Simulation summary

Tl5V2Cl9 (space group F222) / r2SCAN+rVV10 / net magnetic moment: 0.00 μB/atom
cubic perovskite rubidium calcium fluoride / r2SCAN / volume: 17.6 Å³/atom; vs experiment: volume 17.56 Å³/atom (diffraction)
indium antimonide / r2SCAN+rVV10 / density: 5.67 g/cm³ / energy above competing phases: -185 meV/atom / cohesive energy: 2.92 eV/atom; vs experiment: density 5.775 g/cm³ (cubic, 300 K), cohesive energy 523 kJ/mol
tetragonal MgMn3As2 (space group No. 129) / r2SCAN / net magnetic moment: 0.00 μB/atom
rhombohedral yttrium chloride (space group No. 148) / r2SCAN+D4 / density: 2.64 g/cm³; vs experiment: YCl3 (C2/m): density 2.67 g/cm³
BaLa2Cl8 (space group C2/m) / HSE06 / calculated band gap: 5.58 eV
orthorhombic HfNb3BeB3 (space group No. 25) / r2SCAN / formation energy: -0.67 eV/atom
YbBi2Te4 (space group R-3m), U: 5, valence: 2 / r2SCAN+U, with Yb²⁺ and U = 5 eV / position of the highest filled 4f level by r2SCAN+U: -0.3 eV
tetragonal NpPd2Si2 (space group No. 139) / r2SCAN / formation energy: -0.84 eV/atom
rhombohedral KCl2 (space group No. 166) / r2SCAN / net magnetic moment: 0.00 μB/atom
Os2SiB2 (space group I4/mmm) / r2SCAN / formation energy: -0.36 eV/atom
hexagonal CrNbN2 (space group No. 187) / PBE / net magnetic moment: 0.00 μB/atom
TiSi5O12 (space group P1) / r2SCAN / volume: 17.1 Å³/atom
tetragonal CdVF4 (space group No. 109) / HSE06 / calculated least direct gap: 1.36 eV
calcite-type strontium carbonate / r2SCAN / formation energy: -2.41 eV/atom; vs experiment: SrCO3 (Pnma): formation enthalpy -1220.1 kJ/mol, or -2.5291 eV/atom (298 K)
cubic cesium hexafluoroscandate (space group No. 225) / PBE / density: 3.96 g/cm³ / energy above competing phases: 15 meV/atom / cohesive energy: 4.59 eV/atom